First-principles data

cubic HoN (holmium(III) nitride) [Fm-3m], r2SCAN-optimized structure; CAM-B3LYP (remark: 4f levels left out); computed bandgap energy: 3.61 eV; vs expt.: HoN (Fm-3m): smallest direct gap 1.48 eV (film, optical spectroscopy)
orthorhombic diantimony triselenide; r²SCAN+D3; formation energy per atom: -0.29 eV per atom; vs expt.: formation enthalpy -127.6 kJ/mol (orthorhombic, 298 K)
Heusler Rh2MnGe; r²SCAN+rVV10; unit cell dimension a: 6.016 Å; vs expt.: a = 6.03 Å (L2_1 Heusler)
pyrochlore La2Hf2O7 [Fd-3m]; PBE+D3 (remark: the highest of several); LO phonon frequency at Γ: 632 cm-1
Tl4Nb2S11 [P-1]; DFT-r2SCAN; V/N: 26.7 Å³ per atom; vs expt.: volume 25.44 Å³/atom (diffraction)
tetragonal Ru2Ge3; revPBE+D3; unit cell dimension a: 5.704 Å; length of lattice vector c: 9.182 Å; vs expt.: a = 5.709 Å (tetragonal Ru2Si3 type, x-ray diffraction)
nantokite (copper monochloride); PBE+D3; ε_∞: 5.22; vs expt.: electronic permittivity 3.7
Na2MoO4 [Fd-3m]; PBE0; formation energy per atom: -2.08 eV per atom; vs expt.: formation enthalpy -368 kcal/mol, or -2.28 eV/atom (298 K)
Nowotny–Juza LiCdP; revPBE+D3; unit cell dimension a: 5.969 Å; vs expt.: a = 6.087 Å (MgAgAs type)
hexagonal Lu5Ge3 [P63/mcm]; DFT-HSE06; unit cell dimension a: 8.300 Å; length of lattice vector c: 6.240 Å; vs expt.: a = 8.24, c = 6.17 Å (hexagonal)
triclinic Fe2B2O5 (iron(II) pyroborate) [P-1]; HSE06+D3 (remark: D3 may have made this false; in its own antiferromagnetic order); total magnetic moment per atom: 0.00 μB/atom
demicheleite-(Br) (BiSBr) [Pnma]; PBE0; computed bandgap energy: 3.39 eV; vs expt.: optical gap 1.96 eV (optical absorption)
α-manganese(II) molybdate; PBE0; formation energy per atom: -2.04 eV per atom; vs expt.: formation enthalpy -284.8 kcal/mol (298 K, solution calorimetry)
Heusler Ru2MnSi [Fm-3m]; vdW-DF2; spin magnetic moment μ_S on the manganese atom: 2.98 μB
tetragonal ZrSiS (zirconium silicon sulfide) [P4/nmm]; DFT (LDA); bulk modulus K: 148 GPa; vs expt.: bulk modulus 141 GPa (tetragonal PbFCl-type, high-pressure synchrotron XRD)
orthorhombic CePt [Cmcm]; r²SCAN+D4; V/N: 23.8 Å³ per atom; vs expt.: volume 23.78 Å³/atom (diffraction)